HSE06@PBE run on mullite-type Al2Bi2Ga2O9 finished: calculated band gap = 3.9 eV
r²SCAN run on WMo2Si6 (C222), +1% biaxial strain in the (010) plane (remark: doubtful: the gap is so narrow that the bands may be crossed or inverted) finished: calculated band gap = 0.1 eV
LAK run on Ba3In2O3Te3 (Imm2) (remark: doubtful: so small a gap may close between the k-points) finished: calculated band gap = 0.1 eV
HSE06 run on Mo4Te3 (R-3m) finished: calculated band gap = 0.0 eV
HSE06@PBE run on ordered Ga0.75Al0.25N (P-43m), -0.5% uniaxial strain parallel to [111] finished: calculated band gap = 3.7 eV [lab value: Ga0.75Al0.25N (alloy): optical gap = 4.2 eV (film, nanostructure, 10 K, approximate absorption edge, waveguide layer in GaN quantum dot heterostructure, photoluminescence excitation)]
AM05 run on Ni3P8Ti4 (P-4m2) finished: calculated band gap = 0.0 eV
PBE0@PBE run on HfS2Se6Sn3, 2D slab, both in-plane lattice constants changed by +1.5% finished: calculated band gap = 1.7 eV
HSE06@PBE run on chalcopyrite MgP2Si (I-42d), +1.6% uniaxial strain parallel to [001] finished: calculated band gap = 2.0 eV [lab value: unstrained MgP2Si (chalcopyrite, I-42d): band gap = 2.34 eV (UV-vis-NIR transmittance)]
HSE06 run on ordered In0.25Ga0.75Te (P3m1) finished: calculated band gap = 0.7 eV
r²SCAN run on ordered Cd0.5Zn0.5S (P3m1), -3% isotropic strain within the (11-20) plane finished: calculated band gap = 2.0 eV
HSE06@PBE run on O4Sn3Zn (Pmm2), -2.25% equibiaxial strain in (001), other strain components zero finished: calculated band gap = 0.6 eV
AM05 run on Ge4NiPt7Si4 (Pm), +1.5% equibiaxial strain in (001), other strain components zero finished: calculated band gap = 0.0 eV